Calculated properties

We ran DFT (PBEsol) on Al2ZrO5 (space group Cmcm) and found that its volume per atom is 11.1 Å^3/atom.
We ran r²SCAN+rVV10 on ScGeBiTe4 (space group R3m) and found that its volume per atom is 30.7 Å^3/atom.
When WMoTe4 (space group Pm) is calculated with vdW-DF (remark: doubtful: it relaxed to a cell whose proportions differ from the given one's by over 8%), the volume per atom is 29.6 Å^3/atom.
When orthorhombic Sr2Si is calculated with DFT (PBE), the volume per atom is 33.5 Å^3/atom. Measurements on Sr2Si (Pnma) find a volume of 33.35 Å³/atom (diffraction).
When GeSiO4 (space group C2) is calculated with DFT (PBE), the volume per atom is 16.3 Å^3/atom.
When Sn3SiGe2O12 (space group P2) is calculated with DFT (PBE), the volume per atom is 16.2 Å^3/atom.
We ran r2SCAN meta-GGA on Cs4As3Cl3 (space group Cm) and found that its volume per atom is 42.2 Å^3/atom.
We ran DFT (PBEsol) on CuAl3 (space group P-3m1) and found that its volume per atom is 14.7 Å^3/atom.
When CaCdSn2O6 (space group R3) is calculated with SevenNet-0 (machine-learned potential), the volume per atom is 13.7 Å^3/atom.
We ran BKS (force field) on SiO2 (space group Pna2_1) (remark: doubtful: it relaxed to a cell whose proportions differ from the given one's by over 8%) and found that its volume per atom is 14.9 Å^3/atom. Measurements on SiO2 (P3221) find a volume of 12.56 Å³/atom (diffraction).
We ran PET-OMat-S (machine-learned potential) on Cd3HgZnTe5 (space group Cm) and found that its volume per atom is 35.0 Å^3/atom.
We ran r2SCAN meta-GGA on LiBi (space group P4/mmm) and found that its volume per atom is 23.6 Å^3/atom.
When Zr2SnPtS8 (space group C2/m) is calculated with r2SCAN meta-GGA, the volume per atom is 22.8 Å^3/atom.
When trigonal Te (space group P3_121) is calculated with DFT (PBE), the volume per atom is 35.0 Å^3/atom. In the lab, it shows a volume of 33.99 Å³/atom (diffraction).
When Sn2GeSi2CN8 (space group Pm) is calculated with DFT (PBE), the volume per atom is 12.1 Å^3/atom.
We ran DFT (PBEsol) on Nb5CrGa2 (space group P-4m2) and found that its volume per atom is 16.0 Å^3/atom.